Band gap: calculated and measured

### cuprite (Cu2O)
| source | value | notes |
|---|---|---|
| experiment | 2.15 eV | cuprite, time-resolved two-photon photoemission |
| experiment | 2.17 eV | 0 K, direct |
| experiment | 2.0 eV | cuprite |
| experiment | 2.2 eV | direct |
| HSE | 2.03 eV | calculated |
| GGA-PBEsol | 0.55 eV | calculated |
| GW (G₀W₀@PBE) | 1.24 eV | calculated |
| LDA | 0.60 eV | calculated |
| PBE0 | 2.81 eV | calculated |

### Zr3Al2 (P42/mnm)
| source | value | notes |
|---|---|---|
| experiment | 0 eV | metallic, no gap |
| r²SCAN | 0.00 eV | calculated |
| LDA | 0.00 eV | calculated |
| r2SCAN+rVV10 | 0.00 eV | calculated |
| GGA-PBEsol | 0.00 eV | calculated |
| HSE | 0.00 eV | calculated |

### Ag2In2SiS6 (Cc)
| source | value | notes |
|---|---|---|
| experiment | 2.41 eV | monoclinic |
| experiment | 2.06 eV | optical gap, single crystal, 200 K |
| experiment | 2.0 eV | monoclinic |
| HSE | 2.09 eV | calculated |
| DD-r2SCANH with spin-orbit coupling | 2.54 eV | calculated |
| an optimally tuned hybrid with spin-orbit coupling | 2.49 eV | calculated |
| GW (G₀W₀@r2SCAN) | 2.33 eV | calculated |
| r²SCAN | 1.45 eV | calculated |

### Aurivillius-phase CaBi2Nb2O9
| source | value | notes |
|---|---|---|
| experiment | 3.46 eV | powder, UV-visible absorption edge |
| r2SCAN+rVV10 | 3.17 eV | calculated |
| r²SCAN | 3.21 eV | calculated |
| DD-r2SCANH with spin-orbit coupling | 4.43 eV | calculated |
| HSE | 4.02 eV | calculated |

### YbNi2Ge2 (I4/mmm)
| source | value | notes |
|---|---|---|
| experiment | 0 eV | a metal, no gap |
| HSE | 0.00 eV | calculated |
| r²SCAN | 0.00 eV | calculated |
| WC | 0.00 eV | calculated |
| GGA-PBEsol | 0.00 eV | calculated |

### Sb4O5Cl2 (P21/c)
| source | value | notes |
|---|---|---|
| experiment | 3.36 eV | monoclinic, powder, UV-vis diffuse reflectance |
| HSE | 3.52 eV | calculated |
| DD-r2SCANH with spin-orbit coupling | 4.10 eV | calculated |
| r2SCAN+rVV10 | 2.91 eV | calculated |
| rev-vdW-DF2 | 2.61 eV | calculated |

### MnCr2O4 (Fd-3m)
| source | value | notes |
|---|---|---|
| experiment | 2.5 eV | single crystal, 10 K, optical conductivity onset from reflectivity |
| LDA | 0.62 eV | calculated |
| r²SCAN | 2.20 eV | calculated |
| r2SCAN+U+rVV10 | 2.82 eV | calculated |
| HSE | 3.82 eV | calculated |
| GGA-PBEsol | 0.91 eV | calculated |

### Nb3Al2N (P4132)
| source | value | notes |
|---|---|---|
| experiment | 0 eV | a metal, no gap |
| r²SCAN | 0.00 eV | calculated |

### Ca5MnPb3 (P63/mcm)
| source | value | notes |
|---|---|---|
| experiment | 0 eV | metallic, no gap |
| r²SCAN | 0.00 eV | calculated |

### La3Rh4Sn13 (Pm-3n)
| source | value | notes |
|---|---|---|
| experiment | 0 eV | Pr3Rh4Sn13 type, cP40, a metal, no gap |
| r²SCAN | 0.00 eV | calculated |

### beta-MoB (Cmcm)
| source | value | notes |
|---|---|---|
| experiment | 0 eV | β, metallic, no gap |
| GGA-PBEsol | 0.00 eV | calculated |
| LDA | 0.00 eV | calculated |
| r²SCAN | 0.00 eV | calculated |
| HSE | 0.00 eV | calculated |
| GGA-PBE | 0.00 eV | calculated |

### MnGa2S4 (I-4)
| source | value | notes |
|---|---|---|
| experiment | 3.75 eV | single crystal, along c, spectroscopic ellipsometry |
| GGA-PBE | 1.15 eV | calculated |
| LDA | 0.79 eV | calculated |
| GGA-PBEsol | 0.87 eV | calculated |
| r2SCAN+SOC | 2.12 eV | calculated |
| mBJ | 2.53 eV | calculated |

### CaIn2S4 (Fd-3m)
| source | value | notes |
|---|---|---|
| experiment | 2.03 eV | optical gap, powder, direct, hydrothermal microspheres, UV-Vis DRS Tauc plot |
| HSE | 2.75 eV | calculated |
| GGA-PBEsol | 1.79 eV | calculated |
| LDA | 1.54 eV | calculated |
| DSH+SOC | 3.28 eV | calculated |
| HSEsol | 2.77 eV | calculated |

### Fe2P (P-62m)
| source | value | notes |
|---|---|---|
| experiment | 0 eV | metallic, no gap |
| WC | 0.00 eV | calculated |
| r²SCAN | 0.00 eV | calculated |
| GGA-PBE | 0.00 eV | calculated |
| revPBE | 0.00 eV | calculated |
| GGA-PBEsol | 0.00 eV | calculated |

### Pu2C3 (I-43d)
| source | value | notes |
|---|---|---|
| experiment | 0 eV | a metal, no gap |
| r²SCAN | 0.00 eV | calculated |

### alpha-quartz GeO2 (P3221)
| source | value | notes |
|---|---|---|
| experiment | 6.6 eV | hexagonal, quartz type |
| GGA-PBEsol | 3.37 eV | calculated |
| GW (G₀W₀@PBE) | 5.87 eV | calculated |
| PBE0 | 6.09 eV | calculated |
| mBJ | 5.84 eV | calculated |
| r²SCAN | 4.08 eV | calculated |